Q: What does DFT (PBEsol) give for Co$_{4}$HfZrSi$_{4}$ in C2/m?
A: The volume is 13.1 Å³/atom.

Q: What does DFT (PBEsol) give for Au$_{2}$AlBC$_{2}$ in P-6m2?
A: The volume is 12.3 Å³/atom.

As measured, unstrained WC (P-6m2) has a volume of 10.38 Å³/atom (300 K, diffraction).
Task: estimate the r2SCAN+D3(BJ)-ATM+SOC result for WC in Fm-3m (under biaxial strain of -1.5% in the (110) plane).
Answer: volume 10.2 Å³/atom

Q: What does PET-OMat-S (machine-learned potential) give for Fe7Co in Cmmm?
A: The volume is 11.4 Å³/atom.